DFT results

1. AlHg₂CuTe₄ (space group I4̄, tetragonal): DFT-r2SCAN bulk modulus K 47 GPa
2. chalcopyrite magnesium germanium phosphide: DD-RSH-CAM with spin-orbit coupling calculated electronic band gap 2.2 eV [observed: MgGeP2 (sphalerite, F-43m): band gap = 2.0 eV]
3. tetragonal TlSe (space group I4/mcm): evGW0 from r2SCAN smallest direct gap from eigenvalue self-consistent GW0 1.41 eV [observed: smallest direct gap = 0.99 eV (in the basal plane, polarised optical measurement)]
4. ordered GeSe₀.₅S₀.₅ (100) surface (space group P2₁/m, monoclinic): DFT-r2SCAN surface energy γ 0.1 J m-2
5. K₃Lu(PO₄)₂ (potassium lutetium double phosphate) (space group P3̄, trigonal): r2SCAN0 calculated electronic band gap 8.1 eV
6. Ga₃Zn₂Ni₇ (space group Fmmm, orthorhombic): phonons alone in PBEsol, at 300 K electron mean free path at 300 K 14.1 nm
7. Ni₅LaGe₂ (103) surface (space group Immm, orthorhombic), NSP calculation: DFT-r2SCAN surface energy γ 1.3 J m-2
8. K4MgF6 (space group R-3c): r2SCAN+rVV10 bulk modulus K 40 GPa
9. Ta₃SiC (space group Cmcm, orthorhombic): r2SCAN, for the best-conducting or the mean polarisation (remark: above a zero of ε1 at 1.30 eV that is too damped to count) lowest plasmon energy (best-conducting or mean polarization) 21.51 eV
10. X2-type Dy₂SiO₅, gap: HSE06, wavelength: 589, thickness: 500: r2SCAN with independent particles and HSE06's gap, at 589 nm (remark: 4f levels left out) real part of the refractive index at 589 nm (provided the direct gap exceeds the photon energy) 1.80, refractive-index anisotropy Δn at 589 nm (when below the direct energy gap) 0.025
11. Ru₂ZrSc (space group Fm3̄m, cubic): anisotropic Eliashberg theory in PBEsol Tc (aniso. Eliashberg) 0.0 K
12. ZnTa₂O₆ (zinc tantalate) (space group P4₂/mnm, tetragonal), (100) slab: r2SCAN+rVV10 surface energy γ 1.4 J m-2
13. Sb8S3 (space group R-3m): Meep, on r2SCAN+D4 ER of the wire-grid polarizer (WGP) at 248 nm 22.4 dB, optical transmission through the wire-grid polarizer (WGP) at 248 nm 51 %
14. Mg₂As₂O₇ (magnesium pyroarsenate) (space group C2, monoclinic): DFT-r2SCAN shear modulus 55 GPa, E 143 GPa
15. Ba₂MnO₆H₆ (space group P2₁/c, monoclinic): r2SCAN+U net magnetic moment μ 0.0 μB per atom
16. CaSbO₂Cl (space group Cmcm, orthorhombic): DFT-HSE06 calculated minimum direct band gap 4.56 eV
17. TiCu₄S₄ (space group I4̄2m, tetragonal): ensemble Monte Carlo (on r2SCAN's valleys corrected by HSE06) (remark: with imaginary phonons left out) electron vd (100 kV/cm) 0.46 10⁷ cm/s
18. Hf₄AlN₃ (space group P6₃/mmc, hexagonal): DFT-r2SCAN bulk modulus K 205 GPa
19. Cu₂YGe₂ (116) surface (space group I4/mmm, tetragonal): r2SCAN+rVV10 vacuum work function 4.1 eV
20. CuNbGe (space group P4/nmm, tetragonal): DFT-r2SCAN net magnetic moment μ 0.0 μB per atom
21. CdGeO3 ilmenite (space group R-3): DFT-r2SCAN shear modulus 61 GPa, E 163 GPa
22. Cu2AlBSe4 (space group I-4), (110) surface: DFT-r2SCAN (remark: perhaps lowered by a distortion) surface energy γ 0.8 J m-2
23. SnAl₂Te (space group I4̄2d, tetragonal): HSEsol calculated minimum direct band gap 1.65 eV, bandgap calculated with spin–orbit coupling (SOC) 1.38 eV, density ρ 4.21 g cm⁻³, decomposition energy ΔEd (compound minus competing phases) 72 meV atom⁻¹
24. Na₅AsSe₄Br₂ (space group Amm2, orthorhombic): a fit to the RPA's screening (on r2SCAN's bands) screening parameter 1.11 Å⁻¹
25. orthorhombic TiY₂O₅ (space group Pnma, orthorhombic): r2SCAN+rVV10 bulk modulus K 151 GPa
26. CrNb₄Si₃ (112) surface (space group I4/mcm, tetragonal), NSP calculation: DFT-PBEsol surface energy γ 2.7 J m-2
27. ordered Mg₀.₅Hg₀.₅Se₀.₅S₀.₅ (space group P3m1, trigonal): r2SCAN+rVV10 highest principal lattice thermal conductivity (LTC) at 300 K from an r2SCAN phonon BTE calculation 2.38 W m⁻¹ K⁻¹
28. Mg2HgZnSe4 (space group I-42m): Boltzmann equation in r2SCAN+rVV10 off-diagonal share of the lattice thermal conductivity at 300 K from r2SCAN Boltzmann transport 4.13 %, max-to-min anisotropy ratio of the phonon thermal conductivity at 300 K from r²SCAN BTE calculations 1.20, lattice thermal conductivity along the least conductive direction at 300 K (BTE, r2SCAN) 2.08 W m⁻¹ K⁻¹, r2SCAN BTE mode-averaged phonon linewidth normalized by frequency at 300 K 2.07 %, mean κ_lat at T = 300 K obtained by solving the phonon Boltzmann equation with r2SCAN force constants 2.36 W m⁻¹ K⁻¹
29. Sr4CaTe5 (space group I4/m): r2SCAN+rVV10 shear modulus 24 GPa, E 59 GPa
30. ordered CdGe₀.₅Si₀.₅P₂ (space group I4̄, tetragonal): DFT-r2SCAN bulk modulus K 78 GPa
31. AuMg₂ (space group I4/mcm, tetragonal): the Boltzmann equation for a metal (r2SCAN, scaled by Ziman's formula, with PBEsol's spin-orbit correction) phonon contribution to the resistivity at 77 K from Ziman's formula with the r2SCAN functional and any spin-orbit coupling (SOC) correction 1.33 μΩ cm
32. HfO₂ (hafnium oxide) (space group Pbcn, orthorhombic): DFT-r2SCAN net magnetic moment μ 0.0 μB per atom